When ordered Al2Se1.5S1.5 (Cm) is calculated with rVV10, the average volume per atom is 21.9 Å^3/atom.

When Yb3Ag2HgGe3 (Amm2) is calculated with HSE06, the average volume per atom is 22.1 Å^3/atom.

When Cs3TcO4 (I-42m) is calculated with r2SCAN, the average volume per atom is 24.2 Å^3/atom.

We ran SevenNet-l3i5 (machine-learned potential) on La3Pd3Ge (Imm2) and found that its average volume per atom is 25.1 Å^3/atom.

Measurements on SrAuBi (P63/mmc) find a volume of 28.80 Å³/atom (diffraction). We ran SevenNet-l3i5 (machine-learned potential) on SrAuBi (F-43m) and found that its average volume per atom is 30.9 Å^3/atom.

We ran PET-OMat-S (machine-learned potential) on Cs2Ba2AsSb (P4mm) and found that its average volume per atom is 50.7 Å^3/atom.

When BaMgAu (P-62m) is calculated with MACE-MPA-0 (machine-learned potential), the average volume per atom is 30.1 Å^3/atom.

When Pt3Ag2 (I4/mmm) is calculated with EAM (force field), the average volume per atom is 15.6 Å^3/atom.

When half-Heusler TaCoSn (F-43m) is calculated with PET-OMat-S (machine-learned potential), the average volume per atom is 17.7 Å^3/atom.

We ran SevenNet-0 (machine-learned potential) on ordered Hf3Zr0.5Ti0.5N (Fm-3m) and found that its average volume per atom is 18.6 Å^3/atom.

In the lab, ScAs (Fm-3m) shows a volume of 20.39 Å³/atom (diffraction). When rock-salt ScAs (Fm-3m) is calculated with SevenNet-l3i5 (machine-learned potential), the average volume per atom is 20.7 Å^3/atom.

When La2Lu2Te2SeS (P2/m) is calculated with PET-OMAD-S (machine-learned potential), the average volume per atom is 26.7 Å^3/atom.

As measured, Ge (Fd-3m) has a volume of 22.63 Å³/atom (diffraction). When Ge (R-3m) is calculated with r²SCAN+SOC, the average volume per atom is 19.2 Å^3/atom.

We ran PBEsol on Hf2Nb3TiC6 (C2/m) and found that its average volume per atom is 11.2 Å^3/atom.

When SrHfO3 (Cmcm) is calculated with r2SCAN (remark: doubtful: two programs disagree under PBEsol), the average volume per atom is 20.9 Å^3/atom.

We ran SevenNet-l3i5 (machine-learned potential) on Zn2AlGa3Se4S4 (P222) and found that its average volume per atom is 23.0 Å^3/atom.